Calculated properties

Q: What does DFT (r2SCAN) give for GaAlSe3 in R3c?
A: The atomic volume is 21.0 A^3/atom.

Q: What does Stillinger-Weber (force field) give for Cd2Hg4STe5 in P3m1 (+0.5% uniaxial strain along [1-100])?
A: The atomic volume is 32.2 A^3/atom.

Experimentally, Zr (Im-3m) has a volume of 23.72 Å³/atom (diffraction).
Task: estimate the PET-MAD-S 1.6 (machine-learned potential) result for ω-Zr.
Answer: atomic volume 23.2 A^3/atom

Task: estimate the DFT (PBEsol) result for Al2NP in P3m1 (at 3 GPa).
Answer: atomic volume 14.6 A^3/atom

Q: What does DFT (r2SCAN) give for In6PAs5 in C222?
A: The atomic volume is 28.0 A^3/atom.

Task: estimate the SevenNet-l3i5+D3(BJ) (machine-learned potential) result for MgSiN2 in Cm, no. 8.
Answer: atomic volume 10.6 A^3/atom

Task: estimate the r2SCAN+SOC result for In7Sn2 in P-31m, no. 162 (+0.8% isotropic strain within the (11-20) plane).
Answer: atomic volume 26.7 A^3/atom

Q: What does DFT (r2SCAN) give for SrRuFeGe2 in F222, no. 22?
A: The atomic volume is 18.7 A^3/atom.

Q: What does DFT (r2SCAN) give for CaMn2As2 in P-3m1, no. 164 (+3% isotropic strain within the (0001) plane) (remark: not the ground state)?
A: The atomic volume is 23.4 A^3/atom.

Q: What does DFT (r2SCAN) give for Ga3AlN4 in P-43m, no. 215 (+0.8% uniaxial strain parallel to [001])?
A: The atomic volume is 11.2 A^3/atom.

Task: estimate the r2SCAN+SOC result for TaPt in Pmma, no. 51.
Answer: atomic volume 16.2 A^3/atom

Task: estimate the DFT (r2SCAN) result for In3AlPAs3 in Cm.
Answer: atomic volume 26.3 A^3/atom

Q: What does MN15 give for Ga2Al2As3Sb in Cmm2, no. 35?
A: The atomic volume is 24.0 A^3/atom.

Task: estimate the DFT (r2SCAN) result for Y4HfZrZn6 in C2/m, no. 12.
Answer: atomic volume 20.9 A^3/atom

Q: What does DFT (LDA) give for Al2C in P-3m1, no. 164?
A: The atomic volume is 12.0 A^3/atom.

Task: estimate the optPBE-vdW result for ZrPt2S2Te4 in P3m1, no. 156 (pressurized to 0.5 GPa).
Answer: atomic volume 25.0 A^3/atom